Computed values

Within DD-r²SCANH, Rb2CaMgBi2 (space group P-4m2, No. 115) is found to have a calculated electronic band gap of 1.52 eV. Within r2SCAN, Sc2Ge (space group P4/nmm, No. 129) is found to have an average DOS within approximately ±0.2 eV of the Fermi level of 0.610 states/eV per atom, a ħω_p (directional average) of 2.224 eV, an intraband plasma frequency ωp (E ∥ ab) of 2.326 eV, a Drude plasma energy ħω_p along the c axis of 2.006 eV, a bulk resistivity × MFP, directional mean of 25.44 10⁻¹⁶ Ω m² and a ρ0λ within the basal plane of 22.23 10⁻¹⁶ Ω m². Within SG4, YScInN3 (space group P3m1, No. 156) ((10-10)-plane biaxial strain: -2.25%, cell clamped out of plane) is found to have a ΔE vs. the undeformed cell of 19.46 meV atom⁻¹ and an average in-plane stress (tensile positive) of -11.31 GPa. Within r²SCAN+D3(BJ), Se (space group C2/m, No. 12) (under an applied pressure of 4 GPa) is found to have a lattice parameter a of 11.37 Å, a unit cell dimension b of 6.803 Å, a c of 5.288 Å, a D_calc of 5.535 g/cm3, an average nearest-neighbour interatomic distance of 2.150 Å and a min. Se–1NN distance of 2.150 Å. Experimentally, Se (α, blue, hexagonal, P3121) at ambient pressure has a density of 4.79 g/cm³ (293 K). Within PET-OMat-S (machine-learned potential), MgZn3Se4 (space group P-43m, No. 215) is found to have a vt (polycrystal) of 2.300 km s⁻¹ and a Debye temperature from elastic wave velocities of 263.6 K. NiMoF6 (space group R-3, No. 148) was studied in HSE06, where its calculated Eg^dir equals 2.340 eV and its maximum atom-resolved spin moment equals 1.804 μB. Mg2CdPd3Zn2 (space group Immm) was studied in rev-vdW-DF2 (remark: doubtful: it includes the strain energy of another functional's geometry), where its E_f equals -0.51 eV/atom. Within PBEsol, Be4ZnSe5 (space group R3m, No. 160) (remark: without LO-TO splitting) is found to have a highest optical phonon frequency at Γ of 563 1/cm. Within MACE-MPA-0 (machine-learned potential), SnGe2 (space group C2/m, No. 12) is found to have a mean atomic volume of 27.0 Å3/atom. Within HSE06, Sr2Ge (space group Fm-3m) (-1% uniaxial strain along [111]) is found to have a calculated electronic band gap of 0.74 eV. Mg2Pb2SnS5 (space group R3m, No. 160) (under uniaxial strain of +2.4% in the [0001] direction) was studied in HISS, where its calculated Eg^dir equals 1.610 eV, its ΔE vs. the undeformed cell equals 3.517 meV atom⁻¹ and its longitudinal stress in uniaxial tension (+) or compression (−) equals 2.134 GPa. Within HSE06, Ta2VCo2Ru (space group C2/m, No. 12) is found to have a compression modulus of 265 GPa. Within LDA, IrO2 (space group P42/mnm, No. 136) is found to have a mean atomic volume of 10.3 Å3/atom. In the lab, IrO2 (P42/mnm) shows a volume of 10.68 Å³/atom (diffraction). Cu2ZnSiSSe3 (space group Cm) (+1.6% biaxial strain in the (001) plane, other dimensions held) was studied in PET-OMat-S+D3(BJ) (machine-learned potential), where its ΔE vs. the undeformed cell equals 5.122 meV atom⁻¹ and its average in-plane stress (tensile positive) equals 2.456 GPa. Within r2SCAN, SrTe (space group P63/mmc) (at 4.5 GPa) (remark: without LO-TO splitting) is found to have a highest optical phonon frequency at Γ of 182 1/cm. Within r2SCAN, V2MoZn (space group P4/nmm, No. 129) is found to have a D_calc of 7.661 g/cm3, an average nearest-neighbour interatomic distance of 2.616 Å, a lattice parameter a of 3.083 Å, a c of 12.01 Å and a mean bond length between the Zn site and its 14 nearest neighbours of 2.842 Å. CaZnGeS4 (space group I-4, No. 82) was studied in PET-OMat-S+D3(BJ) (machine-learned potential), where its E_f equals -1.07 eV/atom. Within RPA@r²SCAN, B4AsP3 (space group Cm, No. 8) is found to have an E_f of -0.40 eV/atom. Within r2SCAN, CaPd2Ge2 (space group I4/mmm, No. 139) is found to have a calculated electronic band gap of 0.00 eV. When CaPd2Ge2 (I4/mmm) is measured, the band gap is 0 eV (a metal, no gap). ScIrPdIn (space group I-4m2, No. 119) was studied in r2SCAN, where its E_f equals -0.81 eV/atom. Ca4AsSeSCl (space group I-4m2, No. 119) (under uniaxial strain of -0.5% in the [100] direction) was studied in PET-MAD-S 1.6 (machine-learned potential), where its ΔE vs. the undeformed cell equals 0.193 meV atom⁻¹ and its longitudinal stress in uniaxial tension (+) or compression (−) equals -0.520 GPa. Within PBEsol, TaRhNi4 (space group F-43m, No. 216) (-1.5% isotropic strain within the (001) plane) is found to have an average DOS within approximately ±0.2 eV of the Fermi level of 1.095 states/eV per atom, a ΔE vs. the undeformed cell of 7.732 meV atom⁻¹ and an average in-plane stress (tensile positive) of -7.212 GPa. Within PBEsol, Ti2CoAl3 (space group R-3m, No. 166) (under an applied pressure of 4 GPa) is found to have a frequency of the lowest Γ-point optical mode (negative values denote imaginary frequencies) of 110.1 1/cm. SrAuCuGe2 (space group I-4m2, No. 119) (+1.5% isotropic strain within the (001) plane) was studied in HSE06, where its frequency of the lowest Γ-point optical mode (negative values denote imaginary frequencies) equals 34.81 1/cm. Within SCAN, HfIrSn (space group F-43m) is found to have a mean atomic volume of 20.5 Å3/atom. PtPdSi4 (space group P4/mmm, No. 123) was studied in PBEsol, where its frequency of the lowest Γ-point optical mode (negative values denote imaginary frequencies) equals 87.16 1/cm. Within HISS+SOC, Sr2IrZn (space group Amm2, No. 38) is found to have an average DOS within approximately ±0.2 eV of the Fermi level of 0.405 states/eV per atom and an average vF of 4.671 10⁵ m/s. NaTlAg2Te2 (space group P-3m1) was studied in r2SCAN, where its E_f equals -0.44 eV/atom. Within PBEsol+D3, KLi2P (space group Pmmn, No. 59) is found to have a mean atomic volume of 20.6 Å3/atom. Ge7Si (space group Cm, No. 8) (strained +6.75% in shear between [100] and [010]) was studied in r2SCAN, where its frequency of the lowest Γ-point optical mode (negative values denote imaginary frequencies) equals 65.49 1/cm. Within r²SCAN-L, TiMoN2 (space group P-6, No. 174) (in the unit cell of ZrMoN2) is found to have an average DOS within approximately ±0.4 eV of the Fermi level of 0.266 states/eV per atom. Within PBEsol, Ga4AlP4As (space group Imm2, No. 44) (+1.6% isotropic strain within the (010) plane) is found to have a frequency of the lowest Γ-point optical mode (negative values denote imaginary frequencies) of 67.15 1/cm.